Simulation summary

Formula & Space group & Functional & Average volume per atom [Å3/atom] & measured \\
\hline
Rb2NaScF6 & Fm-3m & r²SCAN & 16 & - \\
Zr$_{2}$TiBr$_{6}$ & #8 & rev-vdW-DF2 & 24 & - \\
Ga$_{7}$Si$_{2}$P$_{7}$ & #25 & r²SCAN & 20 & - \\
Li$_{3}$(CN$_{2}$)(OCN) & #160 & HSE & 12 & - \\
LiZnIn & #187 & r²SCAN & 19 & - \\
LiLa4CuO8 & Cmmm & HSE & 13 & volume = 12.96 Å³/atom (diffraction) \\
Hg$_{4}$HfCl$_{6}$ & #12 & r²SCAN & 32 & - \\
Cs3NaTe2 & Cmcm & r²SCAN & 50 & - \\
YGaGe & #156 & r²SCAN & 21 & - \\
BiInSe3 & R3m & r2SCAN+rVV10 & 27 & - \\
Ba$_{2}$Pd$_{2}$Si & #43 & r²SCAN & 26 & - \\
MgMo2Si4 & I4/mmm & r²SCAN & 14 & - \\